{"formula": "rhombohedral Cu6Al", "sg": "R-3m", "xc": "DFT (PBEsol)", "density of states within about 0.2 eV of the Fermi energy [states/eV per atom]": 0.311}
{"formula": "monoclinic ordered ZnSi0.25Ge0.75O3", "sg": "Cm", "xc": "rigid-ion Morse (force field)", "highest phonon frequency at q = 0 for the cell used in the calculation [cm^-1]": 1063}
{"formula": "tetragonal K2MgGeS4", "sg": "I-42m", "xc": "mBEEF", "electron effective mass [mₑ]": 0.86}
{"formula": "tetragonal Sr2MnTe2F2", "sg": "P-4m2", "xc": "DSH", "calculated widest band gap in the vicinity of the Fermi level [eV]": 3.214, "calculated HOMO-LUMO energy gap ΔE_HL [eV]": 3.214, "maximum atom-resolved spin moment [Bohr magnetons]": 4.613}
{"formula": "monoclinic BaV3O8", "sg": "P2_1/m", "xc": "HSE06 hybrid DFT", "cell length a [Å]": 7.454, "unit-cell edge length b [Å]": 5.526, "length of lattice vector c [Å]": 8.301, "lattice angle β of the conventional cell [deg]": 107.3, "lab value": "a = 7.432, b = 5.549, c = 8.2 Å (monoclinic, powder XRD, on the paper's own axes)"}
{"formula": "rhombohedral ordered Mg0.625Zn0.375O", "sg": "R-3m", "case": "Cu substitutional on Mg (site 2 of 3), 6.67% Cu-doped", "xc": "DFT (PBEsol)", "cell spin magnetic moment [Bohr magnetons]": 1, "maximum atom-resolved spin moment [Bohr magnetons]": 0.603}
{"formula": "orthorhombic ScCoSn4", "sg": "Fmmm", "case": "Fe substitutional on Co, 1-in-4 replacement", "xc": "HSE06 hybrid DFT", "remark": "doubtful: the cells may be in different spin or electronic states, so their differences needn't come from the stated change", "substitutional energy [eV]": -1.24}
{"formula": "monoclinic Sc3Hf2ZrN6", "sg": "C2/m", "xc": "r2SCAN meta-GGA", "density of states within about 0.4 eV of the Fermi energy [states/eV per atom]": 0.223}
{"formula": "tetragonal PdCu2(001) slab", "sg": "I4/mmm", "case": "8.9 Å thin film", "xc": "DFT-LDA", "density of states within about 0.2 eV of the Fermi energy [states/eV per atom]": 0.338}
{"formula": "Ga4Se3S", "sg": "C2/m", "xc": "HSE06+D3(BJ)", "calculated widest band gap in the vicinity of the Fermi level [eV]": 1.836, "calculated HOMO-LUMO energy gap ΔE_HL [eV]": 1.836}
{"formula": "cubic Ba4SrSn3O12", "sg": "Im-3m", "case": "neutral Sr-on-Ba antisite defect, vs. pure elements, 40 atoms/cell", "xc": "r2SCAN+SOC", "remark": "doubtful: it includes the strain energy of another functional's geometry", "E_form [eV]": 0.43}
{"formula": "orthorhombic BaLa2Te4", "sg": "Cmcm", "xc": "HSEsol", "calculated widest band gap in the vicinity of the Fermi level [eV]": 1.198, "calculated HOMO-LUMO energy gap ΔE_HL [eV]": 1.198}
{"formula": "Sc3SiTe2", "sg": "C2/m", "xc": "DFT (PBEsol)", "Debye temperature from elastic wave velocities [K]": 344.4}
{"formula": "MoIr8", "case": "(100) film, about 8 Å thick ({110} on the underlying cubic axes), with Pd for the outermost Ir", "xc": "HSE06 hybrid DFT", "remark": "doubtful", "density of states within about 0.2 eV of the Fermi energy [states/eV per atom]": 0.788}
{"formula": "SrNi2V2O8", "sg": "R-3", "case": "neutral V-on-Sr antisite, 52-atom cell", "xc": "HSE06 hybrid DFT", "calculated HOMO-LUMO energy gap ΔE_HL [eV]": 2.433, "cell spin magnetic moment [Bohr magnetons]": 3, "maximum atom-resolved spin moment [Bohr magnetons]": 2.231}
{"formula": "hexagonal Zr4GeC2As(11-20) slab", "sg": "P-6m2", "case": "8.4 Å thin film", "xc": "HSE06 hybrid DFT", "E_vac − E_F [eV]": 3.46}